| crystal | symmetry | case | method | remark | highest phonon wavenumber at q = 0 (without LO–TO splitting) [cm-1] | experiment |
|---|---|---|---|---|---|---|
| Cu3Au-type CrPt3 | - | biaxially strained by -1.5% in the (001) plane | HSE06 hybrid DFT | without LO-TO splitting | 218 | - |
| β-Mg2Si | - | uniaxially strained by -1.2% along [001] | HSE06 hybrid DFT | without LO-TO splitting | 287 | unstrained Mg2Si (Fm-3m): highest zone-centre phonon 267 cm⁻¹ (at 300 K) |
| CuGe3Sr | I4mm, tetragonal | same cell size and shape as SrPtGe3 | GGA-PBEsol | without LO-TO splitting | 209 | - |
| Cu2GeSe2Te | Imm2, orthorhombic | - | r2SCAN meta-GGA | without LO-TO splitting | 263 | - |
| BGaPSb | I2_12_12_1, orthorhombic | - | DFT-LDA | without LO-TO splitting | 637 | - |
| ordered Cd0.75Zn0.25Se0.75Te0.25 | Pm, monoclinic | - | PET-MAD-S 1.6 (machine-learned potential) | without LO-TO splitting | 206 | - |
| Al4As7Ga3 | I-4m2, tetragonal | - | PET-MAD-S 1.6+D3(BJ) (machine-learned potential) | without LO-TO splitting | 398 | - |
| AlNbPd | P6_3/mmc, hexagonal | - | SevenNet-0 (machine-learned potential) | without LO-TO splitting | 292 | - |
| Co2PtNiAlSi | I212121 | -1% biaxial strain in the (100) plane | PET-OMAD-S (machine-learned potential) | without LO-TO splitting | 444 | - |
| ordered Sn0.25Si0.25Ge0.5 | Pm, monoclinic | +2% axial strain along [010] at fixed cross-section | GGA-PBEsol | without LO-TO splitting | 369 | - |
| CoPt2NiSi2 | R3m | -0.75% biaxial strain in the (0001) plane | SevenNet-0 (machine-learned potential) | doubtful: it relaxed to a cell whose proportions differ from the given one's by over 8%; without LO-TO splitting | 357 | - |
| Fr2I6InSc | Fm-3m, cubic | same cell size and shape as Fr2YInI6 | GGA-PBEsol | without LO-TO splitting | 185 | - |
| CsO3Ta | Cmmm, orthorhombic | - | GGA-PBEsol | without LO-TO splitting | 697 | - |
| GeLi2PbTe4 | I-42m, tetragonal | - | GGA-PBEsol | without LO-TO splitting | 346 | - |
| BiOSe | I4/mmm, tetragonal | - | r2SCAN meta-GGA | without LO-TO splitting | 399 | - |
| NaCaScF6 | P3 | - | GGA-PBEsol | without LO-TO splitting | 443 | - |